{"formula": "Al₅Mo", "sg": "P6₃22", "xc": "TPSS", "remark": "doubtful: it includes the strain energy of another functional's geometry", "formation energy per atom [eV/atom]": -0.2}
{"formula": "ordered Hf₀.₂₅Zr₀.₇₅O₂", "sg": "Amm2", "xc": "HSE06@PBE", "calculated lowest direct bandgap [eV]": 6.228}
{"formula": "ZrGeSi", "sg": "F222", "xc": "r²SCAN", "D(E) averaged from about 0.2 eV below to about 0.2 eV above EF [states/eV per atom]": 0.314}
{"formula": "ordered Hf₀.₅Zr₀.₅O₂", "sg": "P-4m2", "xc": "GGA-PBE", "atomic volume [A^3/atom]": 11}
{"formula": "HfMoWTiO8", "sg": "Pmmm", "case": "-2% biaxial strain in the (100) plane", "xc": "PET-OMat-S (machine-learned potential)", "atomic volume [A^3/atom]": 12}
{"formula": "CdHgSe2", "sg": "P3m1", "case": "+2.4% uniaxial strain along [1-100], other dimensions held", "xc": "r²SCAN", "remark": "doubtful: so small a gap may close between the k-points", "calculated band-gap energy [eV]": 0.0}
{"formula": "AuNi₇", "sg": "P4/mmm", "xc": "EAM (force field)", "bulk modulus B0 [GPa]": 167}
{"formula": "VAlAs₂I₂", "sg": "Cm", "case": "ε_[010] = -4.5%, uniaxial", "xc": "PBE+D3(BJ)", "longest As bond length in the first coordination shell [Å]": 2.585, "average strain perpendicular to the loading direction [%]": 0.101}
{"formula": "V₂Ti₂BaO₉", "sg": "Pmmn", "xc": "PBE+U", "magnetic moment per atom [Bohr magnetons per atom]": 0.1}
{"formula": "ordered Mg₀.₂₅Cd₀.₅Zn₀.₂₅S", "sg": "P3m1", "case": "at the lattice parameters of MgCd₂ZnSe₄", "xc": "HSE06@PBE", "calculated lowest direct bandgap [eV]": 2.238}
{"formula": "Al₄O₃", "sg": "P2₁/m", "xc": "r2SCAN+rVV10", "D(E) averaged from about 0.4 eV below to about 0.4 eV above EF [states/eV per atom]": 0.102}
{"formula": "PbSi2", "sg": "P3m1", "xc": "GGA-PBE", "atomic volume [A^3/atom]": 26}
{"formula": "CaSnO2", "case": "sheet, +1.6% biaxial strain in its plane", "xc": "GGA-PBE", "strain energy [meV/atom]": 2.498, "average in-plane stress (tensile positive) [N/m]": 0.669}
{"formula": "AlTi", "sg": "P-6m2", "xc": "GGA-PBEsol", "atomic volume [A^3/atom]": 16}
{"formula": "Si₃H", "sg": "P-3m1", "xc": "rev-vdW-DF2", "minimum optical phonon frequency ω_min at the Γ point (imaginary modes negative) [cm⁻¹]": 75.58}
{"formula": "Zn₂PI", "sg": "P3m1", "xc": "PBE+D3(BJ)", "ρ [g/cm³]": 4.748, "average nearest-neighbour interatomic distance [Å]": 2.407, "unit-cell edge length a [Å]": 4.041, "c-axis length [Å]": 7.136, "Zn-site bond distance averaged over the first neighbor shell [Å]": 2.317}
{"formula": "ordered Cd₀.₈Hg₀.₂S", "sg": "P3m1", "case": "P3m1 ordered phase, 20% dissimilar pairs", "xc": "PET-OMAD-S (machine-learned potential)", "formation energy per atom [eV/atom]": -0.5}
{"formula": "B2 RuZr", "case": "at 5 gigapascals", "xc": "MS2", "atomic volume [A^3/atom]": 17, "observed": "RuZr (Pm-3m) at ambient pressure: volume = 17.21 Å³/atom (diffraction)"}
{"formula": "NiPtCo₂", "sg": "Pmmm", "xc": "GGA-PBE", "minimum optical phonon frequency ω_min at the Γ point (imaginary modes negative) [cm⁻¹]": 112.8}
{"formula": "ordered In₀.₆Ga₀.₂Al₀.₂P", "sg": "Imm2", "case": "applied [100]–[010] shear of +1.8%", "xc": "GGA-PBEsol", "reciprocal of the direction-averaged inverse hole effective mass [m_0]": 0.192, "strain energy [meV/atom]": 0.600, "τ_shear [GPa]": 0.458}
{"formula": "BiSn₂KF₂", "sg": "P-6m2", "case": "at 2 gigapascals", "xc": "GGA-PBEsol", "D(E) averaged from about 0.2 eV below to about 0.2 eV above EF [states/eV per atom]": 0.363}
{"formula": "Sb₂STe₂", "sg": "R3m", "case": "-0.5% isotropic strain within the (0001) plane", "xc": "LDA", "strain energy [meV/atom]": 0.375, "⟨σ∥⟩ (tension positive) [GPa]": -0.436}
{"formula": "rock-salt PbSe", "sg": "Fm-3m", "case": "ε_[110] = -0.8%, uniaxial", "xc": "GGA-PBEsol", "minimum optical phonon frequency ω_min at the Γ point (imaginary modes negative) [cm⁻¹]": 49.24}
{"formula": "HfZrN2", "sg": "P4/mmm", "case": "+1% uniaxial strain along [100]", "xc": "rev-vdW-DF2", "D(E) averaged from about 0.2 eV below to about 0.2 eV above EF [states/eV per atom]": 0.311, "Fermi-surface average of vF [10⁵ m/s]": 10.05, "strain energy [meV/atom]": 1.265, "uniaxial stress (tension positive) [GPa]": 3.378}